DFT results

- Mg₈H₁₅F [Cm, #8]: HSE06 atomic volume 16 Å3/atom
- Ni₂Hf₃Ge₃ [Cmcm, #63]: r²SCAN+rVV10 largest principal value of ω_p 3.45 eV, plasma frequency ratio (largest/intermediate) 1.1
- TaRb₃O₄ [C2, #5]: r2SCAN formation energy from the elements -2.4 eV per atom
- ThVB4 [Cmmm]: r2SCAN G-modulus 192.2 GPa, modulus of elasticity in tension 442 GPa
- Sn₂Al₂Ra₃ [Immm, #71]: r2SCAN r2SCAN plasma frequency 1.96 eV, r2SCAN resistivity of a square wire of width 8 nm at 300 K 72.7 μΩ·cm, r2SCAN electron-phonon resistivity at 77 K in the Ziman approximation 17.90 μΩ·cm, temperature coefficient of resistivity (TCR) due to electron-phonon scattering at 300 K, calculated with r2SCAN 0.35 % per K, r2SCAN Drude scattering time τ at 300 K 14.1 fs, ratio of the resistivity along the least conductive direction to that along the most conductive 13.25
- TaLaBa₂O₆ [C2/m, #12]: DD-r²SCANH with spin-orbit coupling E_g^dir − E_g (DD-r2SCANH) 0.13 eV
- alpha-germanium telluride: r²SCAN+D4, averaged at 300 K mean hole effective mass m_h* 0.21 m₀; vs measured: hole mass = 0.3 m_e (2e+20 carriers per cm³, density-of-states)
- Nb₃Ba₂RbO₁₀ [Cmcm, #63]: r2SCAN atomic volume 16 Å3/atom
- YAsS [P4/nmm, #129]: r2SCAN α_sol (flat surface) 45 %, −Re(ε)/Im(ε) at a wavelength of 633 nm 0.55, R at 633 nm 59 %
- Be₂ThLaSi₂ [P3̄m1, #164]: r2SCAN ρ 6.22 g/cm3, formation energy ΔE_cp relative to the most competing phases -3 meV per atom, cohesive energy (E_coh) 5.12 eV per atom, electronic density of states at the Fermi level N(E_F) 0.44 per eV per atom
- GaNi [P2₁3, #198]: r2SCAN ρ 8.72 g/cm3, formation energy ΔE_cp relative to the most competing phases 7 meV per atom, cohesive energy (E_coh) 4.14 eV per atom, electronic density of states at the Fermi level N(E_F) 0.34 per eV per atom
- RbI₂O₅F [Pc, #7]: r²SCAN+rVV10 maximum thickness-extensional electromechanical coupling k_t² 31.9 %, highest longitudinal piezoelectric charge constant 42.6 pC/N, highest longitudinal piezoelectric stress constant 1.57 C/m², highest e31,f of a substrate-clamped film 0.55 C/m², maximum piezoelectric voltage constant g_33 408.5 mV m/N, largest ratio of the squared effective piezoelectric coefficient e31,f to the absolute permittivity 2.6 GPa
- Ba5Zr5Ge2S19 [P21/m]: r²SCAN+rVV10 lowest Γ-point optical vibrational wavenumber 28 1/cm, max. Gamma-point phonon frequency (incl. LO/TO splitting) 442 1/cm, average frequency of the IR-active modes 82 1/cm
- NaRbGe₂I₆ [R3, #146]: r2SCAN formation energy from the elements -0.8 eV per atom
- Au₂Ac [P6/mmm, #191], wavelength: 633, thickness: 10: PBE, from the optical spectrum Drude plasma energy ħω_p 5.19 eV
- AlScMgO₄ [R3m, #160]: r²SCAN, of the electrons alone, at long wavelengths refractive index 1.848, birefringence 0.104; vs measured: AlScMgO4 (YbFe2O4 type, R-3m): refractive index = 1.7726 (single crystal, at 589 nm, along c, variable angle spectroscopic ellipsometry)